Computed values

We ran hybrid DFT (HSE06) on SrRuZnH6 in F-43m and found that its calculated band gap is 3.62 eV. When CdInPt in F-43m is calculated with DFT (r2SCAN), the calculated band gap is 0.00 eV. We ran hybrid DFT (HSE06) on AgAsI6Na2 in R-3 and found that its calculated band gap is 2.14 eV. In experiments on PbBiO2I (alloy, I4/mmm), the band gap is 2.34 eV (optical absorption). We ran r2SCAN+rVV10 on lead bismuth oxyiodide in I4mm and found that its calculated band gap is 2.12 eV.